DFT results

[r2SCAN-L] MgZn5S3Se3 [P3m1]: atomic volume = 21.8 Å³ per atom
[r2SCAN+rVV10] AuI [P-3m1]: atomic volume = 30.5 Å³ per atom [observed: AuI (P42/ncm): volume 32.48 Å³/atom (diffraction)]
[DFT-PBEsol] Zr3As4 [I-43d]: atomic volume = 18.8 Å³ per atom
[DFT (r2SCAN)] GeS2 [P3121], +1.5% biaxial strain in the (0001) plane: atomic volume = 24.0 Å³ per atom [observed: unstrained GeS2 (I-42d): volume 22.88 Å³/atom (diffraction)]
[DFT-PBEsol] LiAuSn [P63/mmc]: atomic volume = 19.0 Å³ per atom [observed: volume 19.01 Å³/atom (diffraction)]
[DFT (r2SCAN)] CoVO3 [Cmcm]: atomic volume = 13.9 Å³ per atom
[MACE-MPA-0 (machine-learned potential)] TaSiP [P4/nmm]: atomic volume = 14.9 Å³ per atom
[DFT (r2SCAN)] alpha-SnS, +3% biaxial strain in the (001) plane: atomic volume = 26.1 Å³ per atom [observed: unstrained SnS (Pnma): volume 24.54 Å³/atom (diffraction)]
[rMS-RPBEl] WMoGe4 [P4/mmm]: atomic volume = 15.0 Å³ per atom
[DFT-PBEsol] Ca2CuNi2 [Immm]: atomic volume = 17.8 Å³ per atom
[DFT (r2SCAN)] Ag4S3O3 [P1], -1% biaxial strain in the (100) plane: atomic volume = 16.8 Å³ per atom
[optPBE-vdW] SnTe [R-3m]: atomic volume = 36.0 Å³ per atom [observed: SnTe (Fm-3m): volume 31.11 Å³/atom (diffraction)]
[r2SCAN+D3(BJ)] AuSeCl [P-1]: atomic volume = 26.3 Å³ per atom
[DFT-PBEsol] Ru2Rh4In5Ga [I4mm], +1% uniaxial strain along [110]: atomic volume = 15.8 Å³ per atom
[SevenNet-0 (machine-learned potential)] CoO [P42/mmc]: atomic volume = 11.9 Å³ per atom [observed: CoO (Fm-3m): volume 9.71 Å³/atom (diffraction)]
[hybrid DFT (HSE06)] Ag2SnCdCl6 [R3]: atomic volume = 26.2 Å³ per atom